DFT results

wakefieldite (yttrium vanadate) / r²SCAN / static εr: 11.2 [lab value: static permittivity 9.9 (polycrystal, microwave dielectric measurement)]
ZrTeS2 (P21/m) / r2SCAN+rVV10 / static εr: 24.1